Calculations on BaMg<sub>2</sub>AsBi [P3m1, No. 156] with HSE12 (remark: doubtful: it includes the strain energy of another functional's geometry) yield an E<sub>rel</sub> (reference: Cm ordering, 50% unlike pairs) of 0.018 meV/atom.

With HSE06, we obtain for PbFBr [P4/nmm, No. 129] a theoretical band gap of 3.50 eV.

Calculations on Pt8Li [I4/mmm] with r2SCAN yield an electronic DOS in a window of about ±0.2 eV centered on the Fermi energy of 0.895 states/eV per atom, a Voigt–Reuss–Hill shear modulus of 93.31 GPa, a Hill-averaged Young's modulus of 248.1 GPa, an elastic stiffness coefficient c<sub>11</sub> of 379.6 GPa, an elastic stiffness coefficient c<sub>12</sub> of 150.3 GPa and an elastic stiffness coefficient c<sub>13</sub> of 197.6 GPa.

Experimentally, TaB2 (P6/mmm) has a shear modulus of 228 GPa (powder) and a Young's modulus of 550 GPa. Calculations on hexagonal TaB<sub>2</sub> with r2SCAN yield an electronic DOS in a window of about ±0.2 eV centered on the Fermi energy of 0.323 states/eV per atom, a mean Fermi velocity ⟨v<sub>F</sub>⟩ of 9.094 10⁵ m/s, a Voigt–Reuss–Hill shear modulus of 207.9 GPa, a Hill-averaged Young's modulus of 511.8 GPa, an elastic stiffness coefficient c<sub>11</sub> of 623.5 GPa and an elastic stiffness coefficient c<sub>12</sub> of 152.1 GPa.

When unstrained S (orthorhombic, Fddd) is measured, the band gap is 2.6 eV. Calculations on S [C2/c] (+1.5% shear strain between [010] and [001]) with HSE06+D3 yield a theoretical band gap of 2.94 eV.

Experiment gives CaC2 (phase not stated) a refractive index of 1.75 (at 589 nm, tetragonal form). Calculations on CaC2 [P-1] (started as P-1 (form 1)) with PBEsol yield an ε<sub>∞</sub> (isotropic average) of 4.179 and a n<sub>∞</sub> (orientational average) of 2.044.

Calculations on COS [R3m, No. 160] with LDA yield a volume per atom of 17.8 Å³/atom.

With PET-OMat-S (machine-learned potential), we obtain for InGa<sub>2</sub> [I4/mmm, No. 139] an elastic stiffness coefficient c<sub>11</sub> of 39.99 GPa, an elastic stiffness coefficient c<sub>12</sub> of 41.35 GPa, an elastic stiffness coefficient c<sub>13</sub> of 28.95 GPa, an elastic stiffness coefficient c<sub>33</sub> of 44.34 GPa and an elastic stiffness coefficient c<sub>44</sub> of -5.19 GPa.

Calculations on Sn3As4 [P-43m] (at 3 GPa) with MS2 yield a m<sub>h</sub>* (harmonic average over directions) of 0.328 m_0.

With rVV10, we obtain for C<sub>5</sub>H<sub>6</sub>N<sub>2</sub>O<sub>4</sub> [P-1, No. 2] (+3% isotropic strain within the (010) plane) a strain energy per atom of 1.027 meV/atom and a mean in-plane stress (negative in compression) of 0.537 GPa.

Calculations on TiAu4 [I4/m] (+1% uniaxial strain along [100]) with PET-OMAD-S (machine-learned potential) yield a volume per atom of 16.5 Å³/atom.

With PBEsol, we obtain for InNbF<sub>5</sub> [Imma, No. 74] an electronic DOS in a window of about ±0.4 eV centered on the Fermi energy of 0.444 states/eV per atom.

Calculations on Zr2V4TaMoGe4 [I4mm, tetragonal] with optB88-vdW yield an electronic DOS in a window of about ±0.4 eV centered on the Fermi energy of 0.555 states/eV per atom.

Calculations on Lu6Zn4CdSi [Cmmm] with PBEsol yield a B<sub>0</sub> of 76 GPa.

Calculations on Sb3Se4 [P63/m] with PET-OMat-S (machine-learned potential) yield a volume per atom of 28.6 Å³/atom.

With rVV10, we obtain for CBrN [I4mm, No. 107] (at p = 4 GPa) a frequency of the lowest Γ-point optical mode (negative values denote imaginary frequencies) of 182.7 cm⁻¹.